Computed values

formula; space group; case; theory; remark; result; measured
Si1 V6 W1; Pm-3, No. 200; -; DFT-r2SCAN; -; V/N 13.5 Å^3/atom; -
Ba5 O1 Sb2 Te1; P4/mmm, No. 123; -; DFT-PBEsol; -; bulk elastic modulus 36 GPa; -
Al4 Co1 Cu1 Ti2; R-3m, No. 166; -0.5% biaxial strain in the (11-20) plane; EAM (force field); -; "energy relative to the unstrained structure 0.215 meV per atom; ⟨σ∥⟩ (tension positive) -0.397 GPa"; -
MnPd5; Amm2; -1.5% uniaxial strain along [100]; DFT-PBEsol; -; "lattice constant a 4.403 Å; b-axis lattice constant 8.224 Å; lattice parameter c 4.763 Å; crystallographic density Dx 11.30 g/cm3; avg. NN distance rNN 2.708 Å; distance from palladium to the closest atom in its first coordination shell 2.704 Å"; -
MoW3SSe7; Cm; -; GFN1-xTB (tight binding); -; calculated band gap 1.72 eV; -
Ca1 Cu3 Si2; P6/mmm, No. 191; -; DFT-r2SCAN; -; "crystallographic density Dx 5.281 g/cm3; avg. NN distance rNN 2.518 Å; lattice constant a 5.276 Å; lattice parameter c 3.741 Å; average nearest-neighbor distance at the 8-coordinate Cu site 2.525 Å"; -
AlSiO3; P-31m; -1% uniaxial strain along [1-100]; DFT-PBEsol; -; V/N 10.8 Å^3/atom; -
Na2 Nb1 O6 Ta1; R3, No. 146; -; GW (G0W0@r²SCAN); -; calculated minimum vertical band gap 4.369 eV; -
F6 Ni1 Ta1; C2/m, No. 12; on the lattice of PdTaF6; DFT (LDA); -; maximum atom-resolved spin moment 1.012 μB; -
rutile VO₂; P4₂/mnm, No. 136; +2.4% shear strain between [110] and [001]; DFT-PBEsol; -; calculated band gap 0.00 eV; unstrained VO2 (phase not stated): band gap 0.67 eV (semiconducting state, below transition)
K2UF6; P-62m; -; HISS; -; net spin moment 0.22 Bohr magnetons per atom; -
Fe2 Mn7 O6; C2/m, No. 12; -; r²SCAN+rVV10; -; "average DOS within approximately ±0.4 eV of the Fermi level 0.332 states/eV per atom; spin polarization P close to the Fermi level -18.79 %; maximum atom-resolved spin moment 3.785 μB"; -
Mn5 Rh1; Amm2, No. 38; -; DFT-PBEsol; -; V/N 10.9 Å^3/atom; -
CaMoSe4; I41/a; -; DFT-HSE06; -; "crystallographic density Dx 4.464 g/cm3; avg. NN distance rNN 2.432 Å; lattice constant a 6.419 Å; lattice parameter c 16.32 Å; Se-site bond distance averaged over the first neighbor shell 2.307 Å"; -
VNi3AlGa; Pmm2; on the lattice of TaNi3AlGa; DFT-PBEsol; -; net spin moment 0.22 Bohr magnetons per atom; -
As2 Ga1 In3 Sb2; Pmm2, No. 25; -1.5% biaxial strain in the (001) plane; DFT-r2SCAN; -; "lattice constant a 4.328 Å; b-axis lattice constant 4.349 Å; lattice parameter c 12.67 Å; crystallographic density Dx 5.626 g/cm3; avg. NN distance rNN 2.655 Å; distance from arsenic to the closest atom in its first coordination shell 2.538 Å"; -
La2 Ni3; Cmce, No. 64; -1% uniaxial strain along [001]; DFT-r2SCAN; -; "d_max from Ni to its first coordination shell 2.488 Å; strain averaged over the two transverse directions 0.445 %"; -
Ba2Pt3CuSn4; P-4m2; at 0.5 GPa; r²SCAN+SOC; -; average DOS within approximately ±0.2 eV of the Fermi level 0.471 states/eV per atom; -
C2H6Cl5SeTa; Cmc21; -; PBEsol0+SOC; -; calculated band gap 3.90 eV; -
Si5C3; P-4m2; at 1.5 GPa; DFT-r2SCAN; doubtful; average DOS within approximately ±0.2 eV of the Fermi level 0.221 states/eV per atom; -
Ag1 Fr3 Na2 P1 Sb1; R3m, No. 160; -; PET-MAD-S 1.6 (machine-learned potential); -; lowest optical phonon frequency at Γ (imaginary shown as negative) -27.52 1/cm; -
Mo1 Ru2 Ti1; P4/mmm, No. 123; +1.6% biaxial strain in the (100) plane; DFT-PBEsol; -; calculated band gap 0.00 eV; -
Pt4 Sc5 Sn1; P4/mmm, No. 123; -; PET-OMat-S (machine-learned potential); -; "Voigt–Reuss–Hill shear modulus 34.99 GPa; VRH-averaged elastic modulus E 94.60 GPa; elastic modulus C11 149.2 GPa; elastic modulus C12 90.99 GPa; elastic modulus C13 84.74 GPa; elastic modulus C33 139.5 GPa"; -
CaSc2O4; Pnma; +1.8% shear strain between [100] and [010]; DFT-HSE06; -; calculated minimum vertical band gap 5.217 eV; -
BaAg2GeSSe3; Cm; -0.75% uniaxial strain along [100]; DFT-r2SCAN; -; V/N 26.0 Å^3/atom; -
SnBiSe3; R-3; -0.8% biaxial strain in the (0001) plane; PBEsol+D3; doubtful: the gap is so narrow that the bands may be crossed or inverted; calculated minimum vertical band gap 0.092 eV; -
Mg2 N4 Si1 Sn1; I-42m, No. 121; -; DFT-HSE06; -; "onset of the high-absorption region (α ≥ 10/μm) 4.734 eV; R at 589 nm 13.38 %; n(589 nm) 2.153; imaginary part of the refractive index at 589 nm 0.000; n(193 nm) 2.444; imaginary part of the refractive index at 193 nm 1.050"; -
Cd2 Pb1 Se4 Zn1; P1, No. 1; Cm order with 54% unlike pairs; DFT-HSE06; -; calculated band gap 1.68 eV; -
wurtzite HgTe; -; -; MACE-MPA-0 (machine-learned potential); -; lowest optical phonon frequency at Γ (imaginary shown as negative) 24.06 1/cm; -
1T-TaS2; P-3m1; -; PET-OMat-S (machine-learned potential); doubtful: it includes the strain energy of another functional's geometry; ΔEf -1.03 eV atom⁻¹; TaS2 (P63/mmc): formation enthalpy -354 kJ/mol (powder, Kubaschewski's thermochemical tables)
As1 Bi3 Te6; R3m, No. 160; -; DFT (LDA); doubtful: it includes the strain energy of another functional's geometry; ΔEf -0.15 eV atom⁻¹; -
TaRuFeAl; F-43m; -; DFT-HSE06; -; ΔEf -0.52 eV atom⁻¹; -